Calculated properties

Compound  Space group  Case  Functional  Remark  Result  expt.
TaWS4  R3m, #160  (2+2) SL  r2SCAN+D3(BJ)  -  average volume per atom 19 Å³/atom  -
CaMgSbH  P-6m2  -  PET-MAD-S 1.6 (machine-learned potential)  -  ΔEf -0.7 eV per atom  -
Ru2BiSb  P2_1/c, #14  (2+2) SL  r2SCAN  -  Sb–neighbour distance averaged over the 6 closest atoms 2.640 Å; Bi–neighbour distance averaged over the 6 closest atoms 2.809 Å  -
ZnSnO3  -  isolated sheet, parallel bilayer, O-on-Zn stacking  rev-vdW-DF2  -  bilayer E_bind per unit area 0.403 J m⁻²  -
Ti2ZnO  Cmcm, #63  -  r2SCAN  -  average volume per atom 13 Å³/atom  -
Ti3Ge  Pm-3n, #223  -  SCAN+rVV10  doubtful: it includes the strain energy of another functional's geometry  ΔEf -0.5 eV per atom  -
TiSnO4  P2/c  1 + 1 superlattice  r2SCAN  -  Ti–neighbour distance averaged over the 6 closest atoms 1.969 Å; Sn–neighbour distance averaged over the 6 closest atoms 2.074 Å  -
NbCrN  P4/nmm  -  vdW-DF-cx  doubtful: it includes the strain energy of another functional's geometry  ΔEf -1.0 eV per atom  -
Pd2Si  Fm-3m, #225  -  PET-OMat-S (machine-learned potential)  -  incompressibility 157 GPa  -
La2Y2GePTe2  Cmmm, #65  (1+1) SL  optB88-vdW  -  density of states within about 0.4 eV of the Fermi energy 0.297 states/eV per atom  -
Sr2Fe2Bi2N  C2/m, #12  -  PBEsol  not the ground state  Bi–neighbour distance averaged over the 3 closest atoms 2.626 Å  -
CaCdO2  P4/nmm, #129  (4+4) SL  r2SCAN  -  average volume per atom 13 Å³/atom  -
Ag2ScAlO4  P2/c, #13  (2+2) SL  HSE06  -  ΔEf -2.2 eV per atom  -
V4MoWMnFe  Pm  2 + 2 superlattice  r2SCAN  doubtful: the cells may be in different spin or electronic states, so their differences needn't come from the stated change  ΔEf -0.1 eV per atom  -
Ag2BiSb  Pmma, #51  (1+1) SL  r2SCAN  -  density 9.543 g/cc; mean nearest-neighbour distance 2.911 Å; cell parameter a 5.932 Å; b-axis length 4.154 Å; length of lattice vector c 7.717 Å; Bi–neighbour distance averaged over the 12 closest atoms 3.342 Å  -
Na2SrCaSb2  P-4m2, #115  (3+3) SL  PBEsol  doubtful  conduction-band effective mass 0.61 m0  -
MgMnMo2O8  P-1  2 + 2 superlattice  r2SCAN0  not the ground state  largest local spin magnetic moment μ_spin 4.536 Bohr magnetons  -
Sc3TiNiPt  P4/mmm, #123  (1+1) SL  PBEsol  doubtful  density 6.904 g/cc; mean nearest-neighbour distance 2.783 Å; cell parameter a 4.564 Å; length of lattice vector c 10.08 Å; Ni–neighbour distance averaged over the 13 closest atoms 2.922 Å; Pt–neighbour distance averaged over the 13 closest atoms 2.935 Å  -
LuVCo4  F-43m  -  PBEsol  doubtful  density of states within about 0.4 eV of the Fermi energy 1.518 states/eV per atom; spin polarisation in the vicinity of the Fermi level -36.94 %; largest local spin magnetic moment μ_spin 1.105 Bohr magnetons  -
Sr6SnSiO2  P4/mmm, #123  (2+2) SL  PBEsol  -  computed E_gap 0.0 eV  -
ZrRh  Cmmm, #65  -  MACE-MPA-0 (machine-learned potential)  -  ΔEf -0.8 eV per atom  -
MoWB  P4/nbm  2 + 2 superlattice  r2SCAN  -  density of states within about 0.4 eV of the Fermi energy 0.551 states/eV per atom  -
delafossite CuCoO2  R-3m  -  PBEsol  -  average volume per atom 10 Å³/atom  volume 10.05 Å³/atom (diffraction)
Na2GeO3  Cmc2_1, #36  -  r2SCAN  -  conduction-band effective mass 0.43 m0  -
L12 VRh3  -  -  PBEsol  -  ΔEf -0.4 eV per atom  -
PdSn4  Ccce  -  r2SCAN  -  density of states within about 0.4 eV of the Fermi energy 0.370 states/eV per atom  -
Sr2Rh  Fm-3m  -  rSCAN  doubtful: it includes the strain energy of another functional's geometry  ΔEf -0.1 eV per atom  -
ZrVTe4  P-3m1  2 + 2 superlattice  LDA  -  density of states within about 0.4 eV of the Fermi energy 0.658 states/eV per atom; spin polarisation in the vicinity of the Fermi level 48.38 %; largest local spin magnetic moment μ_spin 1.288 Bohr magnetons  -
Ca2Co3Pb  R-3m, #166  -  MACE-MPA-0 (machine-learned potential)  -  arithmetic mean of the Voigt and Reuss shear moduli 29.38 GPa; Young's modulus (Voigt–Reuss–Hill average) 76.90 GPa; stiffness matrix element C11 126.9 GPa; stiffness matrix element C12 62.84 GPa; stiffness matrix element C13 39.96 GPa; stiffness matrix element C33 85.24 GPa  -
PdAg2Se  Cmcm  -  r2SCAN  -  average volume per atom 19 Å³/atom  -
CaLaTeSe  P4/mmm, #123  (3+3) SL  HSE12  -  density of states within about 0.4 eV of the Fermi energy 0.278 states/eV per atom  -
Hf2RuRh  P4/mmm  1 + 1 superlattice  LDA  -  density of states within about 0.4 eV of the Fermi energy 0.687 states/eV per atom  -